| Compound | Symmetry | Case | experiment | Method | Remark | Result |
|---|---|---|---|---|---|---|
| Al2CrMo3C2 | #156 | - | - | DFT (PBEsol) | doubtful: two programs disagree under PBEsol | reflectance at 589 nm 40.46 %; extinction coefficient at 589 nm 1.943 |
| ScFeO3 | P4mm | - | ScFeO3 (R3c): ordered moment = 3.71 μB (for Fe, 5 K, neutron powder diffraction) | r2SCAN0 | - | largest spin moment on one atom 4.155 μB; median energy of the optical transitions 9.858 eV |
| InPtNiRu | #216 | - | - | SOGGA | - | density of states within about 0.2 eV of the Fermi level 1.231 states/eV per atom; mean Fermi velocity 1.746 10⁵ m/s; spin polarisation near the Fermi level -28.71 %; largest spin moment on one atom 0.879 μB |
| NbNi2Ge2 | #139 | - | - | DFT (PBEsol) | - | lowest optical phonon at the zone centre (negative if imaginary) 129.7 cm⁻¹ |
| Ni11Si5 | #221 | - | - | HSE06 hybrid DFT | - | formation energy -0.39 eV/atom |
| SnSTe | #10 | - | - | HSE06 hybrid DFT | doubtful: it includes the strain energy of another functional's geometry | formation energy -0.22 eV/atom |
| ZnCd3S3Te | #156 | at 4 GPa | - | PET-OMat-S+D3(BJ) (machine-learned potential) | - | volume 24.2 Å³/atom |
| Cu4Hg2SnGeTe8 | Amm2 | - | - | HSE06 hybrid DFT | - | computed band gap 0.23 eV |
| HfLi2Br6 | #162 | - | - | r2SCAN+D3(BJ) | doubtful | electron effective mass 2.45 m_e |
| Hf3Sb4 | #139 | - | - | PET-OMAD-S (machine-learned potential) | - | formation energy -0.48 eV/atom |
| Al2Fe3Mn | #65 | - | - | DFT (PBEsol) | - | longest distance from Mn to its first shell of neighbours 2.444 Å |
| W2VSi6 | #71 | - | - | r2SCAN meta-GGA | - | longest distance from V to its first shell of neighbours 2.570 Å |
| Li7Rh | #225 | +3.38% shear strain between [001] and [110] | - | PBEsol+DMFT | - | largest lasting moment of a d shell in the paramagnet 0.042 μB; largest instantaneous moment of a d shell 0.987 μB; mass enhancement of the quasiparticles 1.044 |
| InMnGaF6 | P312 | - | - | HSE06 hybrid DFT | - | computed band gap 4.06 eV |
| AuK5Cl4 | #12 | - | - | DFT (PBEsol) | - | volume 31.6 Å³/atom |
| Ru5Rh | C2/m | -2.4% biaxial strain in the (001) plane | - | r2SCAN meta-GGA | - | longest distance from Rh to its first shell of neighbours 2.733 Å; strain normal to the (001) plane 1.872 % |